Calculated properties

formula	space group	case	method	remark	result	expt.
Ba2AlVO6	Fm-3m	-	PET-MAD-S 1.6 (machine-learned potential)	-	Voigt–Reuss–Hill shear modulus 117.1 GPa; E_Hill 287.7 GPa; c11 277.5 GPa; c12 126.3 GPa; c44 157.0 GPa; Hill-averaged Poisson ratio 0.229	-
CrNi4	I4/m	-	DFT (LDA)	doubtful: it includes the strain energy of another functional's geometry	E_form -0.05 eV per atom	-
Hf3Zn	P4/mmm	-	DFT-r2SCAN	-	density of states N(E) averaged over approximately EF ± 0.2 eV 0.870 states/eV per atom; average Fermi velocity 3.253 10⁵ m/s; unscreened plasma energy averaged over polarisation directions 4.127 eV; bare in-plane plasma frequency ωp,ab 4.608 eV; Drude plasma energy ħω_p along the c axis 2.937 eV; orientation-averaged ρλ product 11.85 10⁻¹⁶ Ω m²	-
Na3InP2O8	C2/m	-	DFT-PBEsol	-	lowest ω_opt(Γ) (< 0 if imaginary) 54.39 cm⁻¹; ⟨ε∞⟩ 2.821; isotropically averaged refractive index n(λ → ∞) 1.680	-
GeTiO4	P21/c	-	DFT-HSE06	-	calculated VBM–CBM gap 3.22 eV	-
Nb2PtPd	P4/mmm	-	DFT-r2SCAN	-	E_form -0.52 eV per atom	-
CaMgSb	I4/mmm	-	PET-OMat-S (machine-learned potential)	-	lowest ω_opt(Γ) (< 0 if imaginary) 73.88 cm⁻¹	-
Ba2BiNbO6	R-3	-	DFT-PBEsol	without LO-TO splitting	highest phonon wavenumber at q = 0 (without LO–TO splitting) 740 cm⁻¹	-
MgRuAl	Pmmm	-	optB86b-vdW	-	magnetic moment 0.07 Bohr magnetons per atom	-
K4H4Te3S	P1	-	rev-vdW-DF2	-	calculated VBM–CBM gap 0.51 eV	-
2H-silicon carbide	P63mc	-	GW (G0W0 from HSE06)	-	calculated VBM–CBM gap 3.53 eV	band gap 3.33 eV (2H, indirect)
In5NP3As	Imm2	-3% uniaxial strain parallel to [100]	DFT-r2SCAN	without LO-TO splitting	highest phonon wavenumber at q = 0 (without LO–TO splitting) 418 cm⁻¹	-
monoclinic AgCNS	-	-	GAM	-	⟨ε∞⟩ 4.323; isotropically averaged refractive index n(λ → ∞) 2.079	-
NbAu4	I4/m	-0.8% uniaxial strain parallel to [001]	vdW-DF-cx	-	volume 17.2 Å3/atom	-
ordered Cd0.6Zn0.4Se0.4Te0.6	Imm2	-	PET-OMat-S (machine-learned potential)	-	E_form -0.52 eV per atom	-
MoNi2Al	P63/mmc	-	SevenNet-0 (machine-learned potential)	-	bulk modulus K 166 GPa	-
TaRuBi	F-43m	-	DFT-PBEsol	-	bulk modulus K 174 GPa	-
In2SSeTe	Cm	-	DFT-PBEsol	-	E_form -0.40 eV per atom	-
SnC2N2Te2	P-1	-	HISS	-	calculated Eg (direct) 2.670 eV	-
Mo3TeS2Se3	Cm	-	GFN1-xTB (tight binding)	doubtful: it relaxed to a cell whose proportions differ from the given one's by over 8%	electron effective mass m* 0.92 m0	-
AgBS2	C2/c	-2% biaxial strain in the (001) plane	HSE06+D3	-	calculated VBM–CBM gap 2.66 eV	-
TiV2Ir	F-43m	-	DFT-r2SCAN	-	volume 13.9 Å3/atom	-
Ge3PbC4	Pm	-	DFT-r2SCAN	doubtful: the cell is unstable against strain in DFT	Voigt–Reuss–Hill shear modulus 27.50 GPa; E_Hill 72.84 GPa; Hill-averaged Poisson ratio 0.324; aggregate compressional wave velocity VP 4.053 km s⁻¹; transverse wave speed cT in a polycrystalline solid 2.067 km s⁻¹; Debye temperature derived from elastic moduli 278.0 K	-
ordered Sn0.25Si0.75	P-3m1	lattice fixed to that of GeSi3	DFT-PBEsol	-	density of states N(E) averaged over approximately EF ± 0.2 eV 0.143 states/eV per atom	-
Ga3PAsSb	C222	-	CAM-B3LYP	-	calculated VBM–CBM gap 3.27 eV	-
AsP3Te6	Cm	-	mBEEF	doubtful: it includes the strain energy of another functional's geometry	E_form 0.18 eV per atom	-
GdLaO2	C2/m	-	DFT-r2SCAN	-	magnetic moment 1.74 Bohr magnetons per atom	-
calcium cyanamide	P63/mmc	-	revM06	-	calculated Eg (direct) 6.136 eV	-
fluorite-type CrO2	Fm-3m	-	GAM	-	volume 9.2 Å3/atom	CrO2 (P42/mnm): volume 9.50 Å³/atom (diffraction)
strontium disulfide	I4/mcm	-	DFT-HSE06	-	calculated VBM–CBM gap 2.37 eV	SrS2 (C2/c): band gap 2.47 eV (nanostructure, diffuse reflectance)
WMoRu4Ir2	Amm2	-	DFT-PBEsol	-	lowest ω_opt(Γ) (< 0 if imaginary) 110.8 cm⁻¹; electron-phonon coupling parameter 0.316; average distance an electron travels between collisions at room temperature 9.284 nm	-
Al2BAs3	P3m1	+3% biaxial strain parallel to (0001), zero out-of-plane strain	DFT-r2SCAN	-	elastic strain energy 20.72 meV atom⁻¹; avg. in-plane stress (+ = tension) 5.225 GPa	-